Simulation summary

With PBEsol, we obtain for rhombohedral Sc2AlGaO6 (R3) a calculated band gap of 4.76 eV.
Calculations on SnHfGeSiO8 (P2) with RPBE yield a calculated band gap of 2.42 eV.
With PBEsol, we obtain for tetragonal ReW2MoO12 (P4mm) a calculated band gap of 0.00 eV.
Calculations on the (100) facet of triclinic Fe3Al2Si3 (P-1) (8.4-Å-thick slab) with PBEsol yield a calculated band gap of 0.00 eV. Measurements on bulk Fe3Al2Si3 (P-1) find a band gap of 0.18 eV (polycrystal, Arrhenius plot of resistivity).